Rb₂La₂PaSe₆ (space group C2/m) / r²SCAN+rVV10 / volume: 35.7 Å³/atom
CsYCuCl₅ (space group C2/c) / r²SCAN+rVV10 / volume: 29.7 Å³/atom
Rb2CmCl5 (space group Pnma) / r²SCAN+rVV10 / volume: 28.8 Å³/atom
LiLaCe2N4 (space group Cmcm) / r²SCAN / volume: 14.9 Å³/atom
Rb3CaPb2F9 (space group P-3m1) / r²SCAN / volume: 20.5 Å³/atom
CaMgF4 (space group Cmc21) / r²SCAN / volume: 12.3 Å³/atom
TiPd₄Au₅ (space group P-1) / r²SCAN / volume: 16.2 Å³/atom
ZrNiAs (space group P6₃/mmc) / r²SCAN / volume: 15.9 Å³/atom
La₂Rh₄AuSb₃ (space group P-4m2) / r²SCAN / volume: 21.3 Å³/atom
Sc₄GeTe₃ (space group I4/mmm) / r²SCAN / volume: 24.5 Å³/atom
TiIrIn (space group C2/m) / r²SCAN / volume: 18.8 Å³/atom
Zr2Mn4Fe3C3 (space group C2/c) / r²SCAN / volume: 11.9 Å³/atom
Ac₂CuGaO₆ (space group P4/mmm) / r²SCAN / volume: 12.1 Å³/atom
Ti₃InC₂ (space group P6₃/mmc) / r²SCAN / volume: 13.4 Å³/atom
Na₂PaTaN₄ (space group P2/m) / r²SCAN / volume: 13.7 Å³/atom
ZnSc₂(SeO₃)₄ (space group Pc) / r²SCAN / volume: 15.2 Å³/atom
MgP2 (space group Pna21) / r²SCAN / volume: 23.1 Å³/atom
NiIr₃ (space group P-6m2) / r²SCAN / volume: 13.5 Å³/atom
TlBa₂Cu₂CmO₇ (space group Pmm2) / r²SCAN / volume: 14.7 Å³/atom
BaSeO₄ (space group I4₁/a) / r²SCAN / volume: 15.9 Å³/atom; vs experiment: BaSeO4 (Pnma): volume = 15.65 Å³/atom (diffraction)
TmSI (space group Pmmn) / r²SCAN+rVV10 / volume: 32.6 Å³/atom
RbAuNpS3 (space group Cmcm) / r²SCAN+rVV10 / volume: 25.3 Å³/atom
Rh₂IrInB (space group P4/mmm) / r²SCAN / volume: 14.0 Å³/atom
LiTlCdO₃ (space group P2₁/m) / r²SCAN / volume: 12.4 Å³/atom